We ran rev-vdW-DF2 on VPt2Se6 (No. 164) (at the lattice parameters of TaPt2Se6) and found that its net magnetic moment is 0.13 μB per atom.
We ran DFT (PBE) on CuCo2Ni (Pmm2) (+3.38% shear strain between [100] and [001]) (remark: doubtful) and found that its shear stress is 2.417 GPa.
When In3P2Sb (No. 156) is calculated with DFT (PBEsol), the formation energy is -0.11 eV per atom.
We ran SevenNet-l3i5 (machine-learned potential) on ordered Sn0.0625Ge0.0625Si0.875 (No. 115) and found that its formation energy is 0.05 eV per atom.
We ran PBEsol+D3(BJ) on zinc-blende InP (F-43m) (-1% biaxial strain in the (001) plane) and found that its volume is 24.9 Å³ per atom. Experimentally, unstrained InP (F-43m) has a volume of 25.03 Å³/atom (diffraction).
We ran MEAM (force field) on NiFeCo (No. 107) and found that its shear modulus (Hill average) is 70.22 GPa, its Young's modulus (Hill average) is 187.9 GPa, its elastic constant C11 is 345.6 GPa, its elastic constant C12 is 85.07 GPa, its elastic constant C13 is 148.3 GPa and its elastic constant C33 is 284.9 GPa. In experiments on NiFeCo (alloy, Fm-3m), the shear modulus is 65 GPa (isotropic average from single-crystal sound velocities). In experiments on NiFeCo (Fm-3m), the Young's modulus is 162 GPa (polycrystal).
We ran DFT (PBE) on Ba2ZrTiO6 (No. 25) (-1.5% (001) biaxial strain) and found that its volume is 14.2 Å³ per atom.
When LaAl2NbO7 (No. 63) is calculated with DFT (PBE), the volume is 12.2 Å³ per atom.